With GW (G₀W₀@PBE), we obtain for HfO6Pb2Ti (P4mm) a computed smallest direct gap of 3.260 eV. Calculations on FeO3Sb (R3c) (+2.25% shear deformation between [11-20] and [0001]) with DFT (PBEsol) yield a largest single-site spin moment (m_max) of 3.441 Bohr magnetons, an energy difference ΔE with respect to the unstrained lattice of 0.296 meV/atom and a shear stress τ of 0.357 GPa. In experiments on Si (Fd-3m), the Vickers hardness is 1100 kgf/mm², the longitudinal speed of sound is 8.43 km/s (approximate), the transverse speed of sound is 5.35 km/s (298 K, isotropic average from elastic moduli) and the Debye temperature is 625 K (diamond, mean value). Calculations on diamond cubic Si (Fd-3m) with Tersoff (force field) yield a Vickers hardness predicted by an empirical model of 8.626 GPa, an aggregate compressional wave velocity VP of 8.673 km s⁻¹, a transverse sound velocity vt of the polycrystalline aggregate of 4.950 km s⁻¹ and an elastic-constant Debye temperature TD of 603.3 K. In the lab, unstrained SZn (phase not stated) shows a hole mass of 0.58 m_e. With DFT (PBEsol), we obtain for 10H-SZn (uniaxially strained by -1% along [11-20]) a directional harmonic mean hole mass ⟨1/mh*⟩⁻¹ of 0.430 m_0. Calculations on MgO4Zn3 (P3m1) (ε_biax = +1.2% in the (11-20) plane) with DFT (PBEsol) yield a lowest optical-branch frequency at the BZ center (negative for an imaginary mode) of 69.46 1/cm. Calculations on B2FeNi (Amm2) with DFT (PBE) yield an atomic volume of 8.0 A^3/atom. With rSCAN, we obtain for CNTi2 (Cm) an electronic DOS in a window of about ±0.4 eV centered on the Fermi energy of 0.293 states/eV per atom. With DFT (PBEsol), we obtain for a 2D sheet of MoO6W (remark: doubtful) an electron work function of 8.72 eV. With r2SCAN+rVV10, we obtain for MgO6Sn5 (P4mm) a computed smallest direct gap of 1.592 eV. With DFT-LDA, we obtain for BaCaO6Ti2 (P4/mmm) (ε_biax = +1.2% in the (110) plane) an ε⊥ (normal to the (110) plane) of -0.763 %. Calculations on C2NbSi (P-4m2) with SevenNet-l3i5 (machine-learned potential) yield an isotropic shear modulus μ (Hill approximation) of 42.05 GPa, a VRH Young's modulus of 117.2 GPa, a single-crystal elastic constant C11 of 305.7 GPa, a single-crystal elastic constant C12 of 109.4 GPa, a single-crystal elastic constant C13 of 146.1 GPa and a single-crystal elastic constant C33 of 235.8 GPa. With DFT (PBEsol), we obtain for HfZrO4 (P21) (-3.6% biaxial strain in the (001) plane) (remark: doubtful) a directional harmonic mean hole mass ⟨1/mh*⟩⁻¹ of 0.928 m_0. With PET-OMat-S (machine-learned potential), we obtain for AgRb2Sb (Cmcm) (ε_biax = +1.6% in the (100) plane) an atomic volume of 40.7 A^3/atom. With MS2, we obtain for GeSi6Sn5 (P3m1) a formation enthalpy of 0.17 eV atom⁻¹. With DFT-LDA, we obtain for Janus SnSSe (P3m1) (remark: doubtful: it includes the strain energy of another functional's geometry) a formation enthalpy of -0.40 eV atom⁻¹. With DFT (PBE), we obtain for As2EuNi2 (I4/mmm) a formation enthalpy of -0.75 eV atom⁻¹. With DFT (PBE), we obtain for AgNaO (I4/mmm) (uniaxially strained by -1% along [001]) an energy difference ΔE with respect to the unstrained lattice of 0.425 meV/atom and a uniaxial tensile stress (negative in compression) of -0.645 GPa. Calculations on hexagonal CdTe (P6_3mc) (uniaxially strained by +0.5% along [1-100]) with DFT (PBEsol) yield an average transverse strain of -0.171 %. With PET-OMat-S (machine-learned potential), we obtain for ZnSiN2 (R3m) an atomic volume of 10.8 A^3/atom. Experiment gives AlN (F-43m) a static permittivity of 8.07 (film, from the ellipsometric dielectric function). With DFT (PBE), we obtain for AlN (F-43m) (ε_biax = -1.6% in the (110) plane) a static dielectric constant ε0 of 8.4. Experimentally, unstrained Fe0.25Co0.25Ni0.25Pd0.25 (alloy, Fm-3m) has a saturation moment per atom of 1.458 μB (50 K, isothermal magnetization curve). Calculations on CoFeNiPd (Pmmm) (ε_biax = +1.5% in the (100) plane) with DFT (r2SCAN) yield a net magnetic moment μ of 1.46 Bohr magnetons per atom. Calculations on Ge2O8SiSn (C2/m) with MACE-MPA-0 (machine-learned potential) (remark: without LO-TO splitting) yield a highest Γ-point phonon frequency of 792 1/cm. Calculations on ReS2Se2V (P3m1) (under 1.5 GPa pressure) with SCAN yield an electronic DOS in a window of about ±0.2 eV centered on the Fermi energy of 0.821 states/eV per atom. Calculations on N4NbTa2Ti (P2/m) with DFT (r2SCAN) yield a minimum first-shell coordination distance d_min of Ta of 2.155 Å and a longest Ta bond length in the first coordination shell of 2.216 Å. Calculations on MoSe8W3 (Imm2) (-2.25% equibiaxial strain in (010), other strain components zero) with PBE+D3(BJ) yield an average nearest-neighbor distance of 2.519 Å, a minimum first-shell coordination distance d_min of Se of 2.515 Å and a longest Se bond length in the first coordination shell of 2.523 Å. Calculations on MoTe4V (P-6m2) (ε_biax = +0.75% in the (0001) plane) with rev-vdW-DF2 yield an atomic volume of 25.4 A^3/atom. Measurements on F3KNi (Pm-3m) find an ordered moment of 1.9 μB (perovskite, for Ni, neutron diffraction). Calculations on perovskite F3KNi (Pm-3m) with DFT (r2SCAN) yield a largest single-site spin moment (m_max) of 1.727 Bohr magnetons. Measurements on BaO6SrTi2 (alloy, Pm-3m) find a smallest direct gap of 3.96 eV (film, optical transmittance). Calculations on BaO6SrTi2 (P4/mmm) (in the unit cell of SrBaHf2O6) with AM05 yield a computed smallest direct gap of 1.692 eV. Calculations on CoNiSi2Ta (I-4m2) with PET-OMat-S (machine-learned potential) yield a lowest optical-branch frequency at the BZ center (negative for an imaginary mode) of 128.8 1/cm. Calculations on Ni2Pd2Rh3 (R3m) with MACE-MPA-0 (machine-learned potential) yield a bulk elastic modulus of 211 GPa. With DFT (PBE), we obtain for Ge2Hg3MgSe8 (C2) (ε_biax = -0.8% in the (001) plane) an atomic volume of 27.6 A^3/atom. With DFT (PBE), we obtain for O5SnW (Pm) (under 4 GPa pressure) an atomic volume of 13.4 A^3/atom.